Computed values

ordered Zr0.5Ti0.5S2 [P-3m1]
functional: HSE06 hybrid DFT
computed band gap: 1.10 eV

lead hafnium oxide (Pb2HfO6) [P4_2/mnm]
functional: HSE06 hybrid DFT
computed band gap: 2.10 eV

copper tantalum oxide (CuTaO3) [Pnma]
functional: HSE06 hybrid DFT
computed band gap: 2.15 eV
expt.: CuTaO3 (R-3c): band gap 2.23 eV (powder, diffuse reflectance)

RbBS3 [P2_1/c]
functional: HSE06 hybrid DFT
computed band gap: 3.47 eV

CdSnAsP [R3m]
functional: HSE06 hybrid DFT
computed band gap: 0.00 eV

ordered Mg0.25Cd0.75O [P-43m]
functional: HSE06 hybrid DFT
computed band gap: 1.83 eV

cesium cadmium scandium oxide (CsCdScO3) [Cmcm]
functional: HSE06 hybrid DFT
computed band gap: 3.99 eV

silver gallium chloride (Ag5GaCl8) [I-4]
functional: HSE06 hybrid DFT
computed band gap: 3.03 eV

BaSr5Te6 [C2/m]
functional: HSE06 hybrid DFT
computed band gap: 2.41 eV

Sr3SiO5 [P4/ncc]
functional: HSE06 hybrid DFT
computed band gap: 5.56 eV

NaSbO3 [Fd-3m]
functional: HSE06 hybrid DFT
computed band gap: 3.53 eV
expt.: NaSbO3 (ilmenite, R-3): band gap 3.6 eV

manganese iron oxide (Mn3FeO8) [P6_3mc]
functional: HSE06 hybrid DFT
computed band gap: 1.62 eV

cesium rubidium titanium telluride (CsRbTiTe3) [C2/m]
functional: HSE06 hybrid DFT
computed band gap: 1.44 eV

C5H6N2S [C2/c]
functional: HSE06 hybrid DFT
computed band gap: 3.55 eV

SrCa7Mn7TiO22 [Cm]
functional: HSE06 hybrid DFT
computed band gap: 0.00 eV

AgBS2 [I-42d]
functional: GW (G0W0@r2SCAN)
computed band gap: 3.18 eV